Calculations on hexagonal close-packed Pd with EAM (force field) (remark: without LO-TO splitting) yield a highest phonon wavenumber at q = 0 (without LO–TO splitting) of 205 cm-1.

With PBEsol, we obtain for Mg3Zn5S5Se3 (space group P3m1) a low-frequency dielectric constant of 8.6.

With HSE06, we obtain for TlYGeI6 (space group P312, no. 149) a computed smallest direct gap of 3.590 eV.

Calculations on Pt5W (space group P-62m, no. 189) (+3% axial strain along [1-100] at fixed cross-section) with r2SCAN yield an average nearest-neighbour interatomic distance of 2.764 Å, a shortest W nearest-neighbour distance of 2.782 Å and a longest W–neighbour distance in the first coordination sphere of 2.872 Å.

With LC-ωPBE, we obtain for MnCaSi2O6 (space group R-3, no. 148) an average volume per atom of 12.7 Å³/atom. Experiment gives MnCaSi2O6 (C2/c) a volume of 11.48 Å³/atom (diffraction).

Calculations on Mo2NbTaP4 (space group Amm2, no. 38) with HSE06 yield a density of states N(E) averaged over approximately EF ± 0.2 eV of 0.375 states/eV per atom.

Calculations on Be4Se3O (space group P-43m, no. 215) with r2SCAN yield an average volume per atom of 14.2 Å³/atom.

Calculations on Zn3Be2Se4Te (space group Imm2, no. 44) with r²SCAN+D4+SOC (remark: doubtful: it includes the strain energy of another functional's geometry) yield a formation energy of -0.76 eV atom⁻¹.